Calculated properties

1. Sr1 Zn2, (10-11)-cut slab, slab thickness of about 14 Å: r2SCAN work function Φ 2.60 eV
2. (11-20) C2 Mo3 N2 Ta1 surface (P-6m2, No. 187), 5.8 Å thick film: HSE06 work function Φ 3.97 eV
3. (100) Ba1 Ge1 Ir1 Sn1 surface (P4/nmm, No. 129), 6.3 Å thick film: PBEsol work function Φ 2.83 eV
4. ReAl12 (Im-3), (001) surface, 11.2 Å film: HSE06 work function Φ 3.96 eV
5. Ru5Pt4 (I4/mmm), (001) surface, 3.8 Å film: r2SCAN work function Φ 5.45 eV
6. (100) Pt1 Ta4 surface (I4/m, No. 87), 3.5 Å thick film: PBEsol work function Φ 3.77 eV
7. (110) Mn5 Ta4 W1 surface (P4/mmm, No. 123), 8.5 Å thick film: HSE06 work function Φ 4.82 eV
8. (110) Au5 Cu1 surface (P4/mmm, No. 123), 8.1 Å thick film: AM05 work function Φ 4.93 eV
9. (100) Co1 Ge1 Zr1 surface (P4/nmm, No. 129), 3.8 Å thick film: MS0 work function Φ 4.16 eV
10. (100) Al1 Ba1 In1 Pd2 surface (P4/nmm, No. 129), 6.8 Å thick film: WC work function Φ 3.08 eV
11. (100) Ge1 La1 P1 Pd1 surface (P4/nmm, No. 129), 12.5 Å thick film: HSE06 work function Φ 3.71 eV
12. Sc2InN (P63/mmc), (10-10) surface, 14.0 Å film: PBEsol work function Φ 3.33 eV
13. (100) Ca1 Ge1 Pt1 surface (Imm2, No. 44), 4.3 Å thick film: PBEsol (remark: doubtful) work function Φ 3.15 eV
14. Nb2 Ru1 Te4, (110)-cut slab, thickness ≈ 11 Å, indices referred to the ordered cell: r2SCAN work function Φ 4.70 eV
15. (010) Mo1 O8 V1 W2 surface (Cmm2, No. 35), 3.4 Å thick film: PBEsol (remark: doubtful) work function Φ 5.25 eV
16. Ir3Pt (I4/mmm), (100) surface, 5.8 Å film: r²SCAN+SOC work function Φ 5.56 eV
17. MnAg3S4 (I-42m), (100) surface, 11.2 Å film: r2SCAN work function Φ 5.83 eV
18. C6 Hf5 Ta1, (010)-cut slab, roughly 15 Å in thickness, a {110} face of the cubic parent, outermost carbon substituted with germanium: r2SCAN work function Φ 4.93 eV
19. (100) Hf1 Ru1 Si1 surface (Pnma, No. 62), 6.4 Å thick film: r²SCAN+D3(BJ)-ATM work function Φ 4.67 eV
20. Pd1 Pt2 Sr6, (10-10)-cut slab, thickness ≈ 13 Å, indices referred to the ordered cell, Ni substituted for the outermost Pt: PBEsol work function Φ 2.69 eV
21. (001) P4 W1 surface (C2/c, No. 15), 8.1 Å thick film: r²SCAN+SOC work function Φ 5.04 eV
22. (100) Ag1 Al1 Mg6 surface (I4/mmm, No. 139), 6.7 Å thick film: HSE06 work function Φ 3.58 eV
23. (010) Ge3 Ni2 Zr2 surface (Cmcm, No. 63), 8.5 Å thick film: r2SCAN work function Φ 4.27 eV
24. (111) vanadium surface (Fd-3m, No. 227), 9.9 Å thick film: v2-sregTM work function Φ 4.66 eV [observed: V (Im-3m): work function = 4.3 eV]
25. (101) Sc1 Te2 Y2 surface (P4/mbm, No. 127), 12.4 Å thick film: PBEsol work function Φ 3.35 eV
26. LaBi2Sb2 (Cmcm), (100) surface, 9.0 Å film: r2SCAN work function Φ 3.83 eV
27. (100) C1 Hf1 Ti2 surface (Cmmm, No. 65), 4.6 Å thick film: PBEsol work function Φ 4.02 eV
28. (110) Al6 Co1 Ga2 surface (Immm, No. 71), 13.5 Å thick film: r2SCAN work function Φ 4.27 eV
29. (010) C1 Nb1 V2 surface (Cmcm, No. 63), 13.2 Å thick film: vdW-DF3-opt1 work function Φ 4.13 eV
30. Ag1 Pd2 Sc4, (0001)-cut slab, thickness ≈ 15 Å, indices referred to the ordered cell, Zr substituted for the outermost Sc: r2SCAN work function Φ 2.72 eV
31. (001) Ga1 Sc2 Sn3 surface (I41/amd, No. 141), 15.1 Å thick film: optPBE-vdW work function Φ 4.22 eV
32. Ru2 Si2 Yb1, (100)-cut slab, about 8 Å thick, with gold in place of the outermost ruthenium: LDA work function Φ 4.55 eV